Simulation summary

## C$_{18}$H$_{10}$Cl$_2$N$_2$O$_4$ (#14), external pressure of 2 GPa
BEEF-vdW results
remark: without LO-TO splitting
highest optical phonon frequency at Γ: 3233 cm⁻¹

## ZnCdAsH (#166)
MACE-MPA-0 (machine-learned potential) results
remark: without LO-TO splitting
highest optical phonon frequency at Γ: 1500 cm⁻¹

## Ge$_2$SnSSe$_2$ (#164)
PET-MAD-S 1.6 (machine-learned potential) results
remark: without LO-TO splitting
highest optical phonon frequency at Γ: 201 cm⁻¹

## Ag$_3$Ru$_4$W (#139)
DFT (PBEsol) results
remark: without LO-TO splitting
highest optical phonon frequency at Γ: 231 cm⁻¹

## SiH3Br (Cmc21)
rVV10 results
remark: without LO-TO splitting
highest optical phonon frequency at Γ: 2225 cm⁻¹

## Hg2Be4SeTe5 (P3m1)
DFT (PBEsol) results
remark: without LO-TO splitting
highest optical phonon frequency at Γ: 530 cm⁻¹

## PtPd$_6$ (#12)
MACE-MPA-0 (machine-learned potential) results
remark: without LO-TO splitting
highest optical phonon frequency at Γ: 186 cm⁻¹

## In$_3$AuP$_2$Te$_2$ (#115)
DFT (r2SCAN) results
remark: without LO-TO splitting
highest optical phonon frequency at Γ: 302 cm⁻¹

## C15Bi2O15W3 (P-1), at 0.5 GPa
r²SCAN+rVV10 results
remark: without LO-TO splitting
highest optical phonon frequency at Γ: 2131 cm⁻¹

## IrV$_9$ (#12)
PET-OMat-S (machine-learned potential) results
remark: without LO-TO splitting
highest optical phonon frequency at Γ: 290 cm⁻¹

## C$_{10}$H$_{10}$F$_6$IN$_2$P (#12)
rVV10 results
remark: without LO-TO splitting
highest optical phonon frequency at Γ: 3164 cm⁻¹

## Zn$_3$Pt$_4$Cd (#139)
MACE-MPA-0 (machine-learned potential) results
remark: without LO-TO splitting
highest optical phonon frequency at Γ: 187 cm⁻¹

## Mo15Sn2Se19 (R-3c)
PET-MAD-S 1.6 (machine-learned potential) results
remark: without LO-TO splitting
highest optical phonon frequency at Γ: 273 cm⁻¹

## GaNi$_2$Co (#123), ε$_{biax}$ = -2% in the (001) plane
hybrid DFT (HSE06) results
remark: without LO-TO splitting
highest optical phonon frequency at Γ: 277 cm⁻¹

## Bi$_4$Sb$_3$Se (#6)
hybrid DFT (HSE06) results
remark: doubtful: it relaxed to a cell whose proportions differ from the given one's by over 8%; without LO-TO splitting
highest optical phonon frequency at Γ: 144 cm⁻¹

## willemite-type Zn$_2$GeO$_4$
rigid-ion Morse (force field) results
remark: without LO-TO splitting
highest optical phonon frequency at Γ: 882 cm⁻¹
experiment: highest zone-centre phonon 802 cm⁻¹ (micro-Raman)

## Mo$_2$Cu$_2$O$_7$ (#2)
hybrid DFT (HSE06) results
remark: without LO-TO splitting
highest optical phonon frequency at Γ: 984 cm⁻¹

## InNi$_5$Co$_4$ (#123)
DFT (PBEsol) results
remark: without LO-TO splitting
highest optical phonon frequency at Γ: 264 cm⁻¹

## SnAuSb (#156)
PET-OMAD-S (machine-learned potential) results
remark: without LO-TO splitting
highest optical phonon frequency at Γ: 132 cm⁻¹

## Mn$_3$Ta$_4$ (#139)
PET-OMat-S (machine-learned potential) results
remark: without LO-TO splitting
highest optical phonon frequency at Γ: 282 cm⁻¹

## C$_{10}$H$_4$Br$_4$N$_2$ (#9), external pressure of 4 GPa
PET-MAD-S 1.6+D3(BJ) (machine-learned potential) results
remark: without LO-TO splitting
highest optical phonon frequency at Γ: 3267 cm⁻¹

## C$_6$H$_2$F$_4$O$_2$ (#14)
PET-MAD-S 1.6+D3(BJ) (machine-learned potential) results
remark: without LO-TO splitting
highest optical phonon frequency at Γ: 3391 cm⁻¹

## CoV$_3$Hf$_2$ (#166)
MACE-MPA-0 (machine-learned potential) results
remark: without LO-TO splitting
highest optical phonon frequency at Γ: 183 cm⁻¹

## MgSiSe$_3$ (#15)
SevenNet-l3i5 (machine-learned potential) results
remark: without LO-TO splitting
highest optical phonon frequency at Γ: 423 cm⁻¹